rhombohedral RuNi3Cu3Al (R3m, rhombohedral) was studied in optPBE-vdW, where its mean density of states in a window of roughly ±0.2 eV centred on EF equals 0.929 states/eV per atom.

tetragonal Cs2Ca2PAs (P4mm, tetragonal) was studied in DFT-PBEsol, where its elastic stiffness coefficient c13 equals 15.00 GPa, its elastic stiffness coefficient c33 equals 35.99 GPa, its elastic stiffness coefficient c44 equals 7.15 GPa, its polycrystalline Poisson's ratio ν (Hill average) equals 0.277, its polycrystalline longitudinal sound velocity equals 3.291 km s⁻¹ and its polycrystalline transverse sound velocity equals 1.828 km s⁻¹.

tetragonal Ba2CuSi2O7 (P-421m, tetragonal) (at 2 GPa) was studied in DFT-PBEsol, where its total magnetic moment per atom equals 0.08 Bohr magnetons per atom.

tetragonal AgRu (P4/mmm, tetragonal) was studied in AM05, where its total magnetic moment per atom equals 0.00 Bohr magnetons per atom.

Within PBEsol0, tetragonal distrontium stannate (P42/ncm, tetragonal) (+0.5% uniaxial strain along [001]) is found to have a calculated band-gap energy of 5.23 eV. In the lab, unstrained Sr2SnO4 (Cmce) shows an optical gap of 4.6 eV (roughly, at an unstated temperature, by optical absorption).

triclinic Ge4RuP4 (P1, triclinic) (-2.25% uniaxial strain along [100]) was studied in B3LYP, where its calculated band-gap energy equals 2.41 eV.

Within optB88-vdW, orthorhombic Sr9Cd4Bi9 (Pbam, orthorhombic) (+2% biaxial strain in the (010) plane, other dimensions held) is found to have a mean density of states in a window of roughly ±0.4 eV centred on EF of 0.319 states/eV per atom, a strain energy of 6.393 meV atom⁻¹ and a half-trace of the in-plane stress tensor (compression negative) of 1.331 GPa.

tetragonal Y5CoAg4 (P4/mmm, tetragonal) was studied in hybrid DFT (HSE06), where its mean density of states in a window of roughly ±0.2 eV centred on EF equals 0.558 states/eV per atom, its spin polarization around the Fermi energy equals 2.98 % and its largest local magnetic moment (spin contribution) equals 1.776 Bohr magnetons.

Within DFT-PBEsol, trigonal In3Al3P4As2 (P3m1, trigonal) is found to have an average volume per atom of 23.7 A^3/atom.

monoclinic C3H9ClGe (P21/m, monoclinic) (at 4 GPa) was studied in PBEsol+D3(BJ), where its calculated band-gap energy equals 5.63 eV.

orthorhombic Sr2Mg2SiGe (Ima2, orthorhombic) was studied in TM (remark: doubtful: it includes the strain energy of another functional's geometry), where its energy relative to the P4mm ordering equals 0.213 meV atom⁻¹.

Within DFT (r2SCAN), Sc2In2GaN5 (R-3m) (remark: doubtful) is found to have a reciprocal of the direction-averaged inverse hole effective mass of 0.669 m_e.

Within DFT-PBEsol, triclinic Ir4Al5 (P-1, triclinic) (remark: doubtful: it relaxed to a cell whose proportions differ from the given one's by over 8%) is found to have a calculated band-gap energy of 0.00 eV.

orthorhombic Ti3MoSi4 (Pmmm, orthorhombic) was studied in DFT (r2SCAN), where its formation energy from the elements equals -0.42 eV atom⁻¹.

monoclinic Co2PdPtMn8 (C2/m, monoclinic) (on the lattice of Co2PdPtNi8) was studied in hybrid DFT (HSE06), where its total magnetic moment per atom equals 2.94 Bohr magnetons per atom.

Within MACE-MPA-0 (machine-learned potential), TaBAsO (P4/nmm) (remark: doubtful: it relaxed to a cell whose proportions differ from the given one's by over 8%; without LO-TO splitting) is found to have an ω_max(Γ) of 654 cm⁻¹.

Within PET-OMat-S (machine-learned potential), cubic NbNi7 (Fm-3m, cubic) is found to have an average volume per atom of 11.6 A^3/atom.

triclinic C3H6N8 (P-1, triclinic) (at 1 GPa) was studied in r2SCAN+D3(BJ) (remark: doubtful), where its average electron effective mass equals 4.24 m_e.

beta1-Cu3Al (Fm-3m, cubic) was studied in DFT-PBEsol, where its average volume per atom equals 12.0 A^3/atom.

triclinic ZnCuMo2O8 (P-1, triclinic) (at 4 GPa) was studied in hybrid DFT (HSE06), where its total magnetic moment per atom equals 0.08 Bohr magnetons per atom.

Within LAK, tetragonal LaOs2In2B (P4/mmm, tetragonal) is found to have a mean density of states in a window of roughly ±0.2 eV centred on EF of 0.321 states/eV per atom.

Within rVV10, cubic neon (Im-3m, cubic) (+3% biaxial strain in the (001) plane) is found to have an average electron effective mass of 0.75 m_e. Measurements on unstrained Ne (solid, Fm-3m) find an electron mass of 0.5 m_e (from Wannier series of methyl iodide impurity, impurity absorption spectra).

Na2ZrSeO6 (R-3) (+2% biaxial strain in the (0001) plane, other dimensions held) was studied in DFT (r2SCAN) (remark: doubtful: two programs disagree under PBEsol), where its strain energy equals 9.664 meV atom⁻¹.

Within r2SCAN-L, TiAg (Pm-3m) is found to have a mean density of states in a window of roughly ±0.2 eV centred on EF of 0.796 states/eV per atom, a ⟨vF⟩ of 3.323 10⁵ m/s, a spin polarization around the Fermi energy of 7.12 % and a largest local magnetic moment (spin contribution) of 0.830 Bohr magnetons.

triclinic CuBiW2O8 (P1, triclinic) (at 10 GPa) was studied in AM05, where its calculated direct band gap equals 0.628 eV. In the lab, CuBiW2O8 (P1) at ambient pressure shows a smallest direct gap of 1.95 eV (powder, optical absorption).

Within DFT (r2SCAN), tetragonal Ti3HfCN3 (P4/mmm, tetragonal) is found to have a calculated band-gap energy of 0.00 eV.

trigonal V2SnS4Se2 (P3m1, trigonal) was studied in DFT (LDA) (remark: doubtful: the smearing may have much effect on the result), where its total magnetic moment per atom equals 0.03 Bohr magnetons per atom.

Within PBEsol+D3(BJ), Pb2Cd4Se3Te3 (Cm) (at 4.5 GPa) is found to have an average electron effective mass of 0.28 m_e.

Within DFT (r2SCAN), CoFe3Ni4 (P4/mmm) is found to have a formation energy from the elements of -0.08 eV atom⁻¹.

Within DFT (LDA), monoclinic BaSb3 (P21/c, monoclinic) is found to have an average volume per atom of 33.7 A^3/atom.

NiAs-type VS (P63/mmc) (at 10 GPa) was studied in hybrid DFT (HSE06), where its calculated band-gap energy equals 0.00 eV.

Within hybrid DFT (HSE06), MnRh2WO8 (Cmmm) (-2.4% biaxial strain in the (100) plane) is found to have a total magnetic moment per atom of 0.26 Bohr magnetons per atom.